Crystal	Space group	Case	Theory	Remark	Result	measured
ordered BiSeI0.75Br0.25	Pm	-	r²SCAN	-	hole mass (harmonic mean over directions) 1.086 m_e	-
ordered In0.5Ga0.5AlO3	Cm	-	SCAN	-	computed band gap 2.46 eV	-
ordered Si0.5Ge0.5	P3m1	(11-20) surface plane, 5.9 Å film, hydrogen-capped	GGA-PBE	-	electron affinity 3.28 eV	-
BaSrZr2O6	I4mm	-	rigid-ion Morse (force field)	doubtful	elastic Debye temperature 573.4 K	-
Ti3Mo3C2P4	P-3m1	neutral Ti interstitial, 48-atom cell, from the pure elements	PET-OMAD-S (machine-learned potential)	-	formation energy 2.84 eV	-
ordered Cd0.75Zn0.25Te	P-43m	neutral vacancy on the tellurium sublattice, 32-atom cell, from the pure elements	r²SCAN	-	formation energy 2.74 eV	-
ZnCa2N2	I4/mmm	neutral hydrogen interstitial defect, 25-atom cell	GGA-PBE	-	computed widest gap near the Fermi level 0.715 eV; computed gap between filled and empty levels 0.000 eV	undoped ZnCa2N2 (crystalline ZnCa2N2, I4/mmm): band gap 1.6 eV (powder)
InMo3Se3	P63/m	(0001) surface plane, 8.9 Å film	r²SCAN	doubtful: it includes the strain energy of another functional's geometry	surface energy 0.94 J/m²	-
ordered In0.6Al0.4P0.8Sb0.2	Cm	-	GGA-PBEsol	-	electron effective mass 0.09 electron masses	-
ordered Hf0.6Zr0.4N	R-3m	neutral vacancy on the zirconium sublattice, 30-atom cell, from the pure elements	GGA-PBEsol	doubtful	formation energy 3.34 eV	-
Ta2HfSi6	C222	(001) surface, 19.9 Å film	GGA-PBEsol	-	surface energy 2.61 J/m²	-
ordered CdSnS0.5Se1.5	R3m	-	RPBE	-	computed gap between filled and empty levels 0.000 eV	-
CsRbGeF6	F-43m	(110) surface, 9.5 Å film	LDA	doubtful: it includes the strain energy of another functional's geometry	surface energy 0.19 J/m²	-
Al3Ir2Co	P-3m1	-	MACE-MPA-0 (machine-learned potential)	-	formation energy -0.83 eV per atom	-
2H-tin disulfide	-	isolated sheet, 4 layers	HSE	-	ionization energy 7.23 eV	SnS2 (P-3m1): ionisation energy 6.54 eV
delta′-dititanium nitride	-	(001) surface plane, 6.6 Å film	GGA-PBE	-	surface energy 1.92 J/m²	-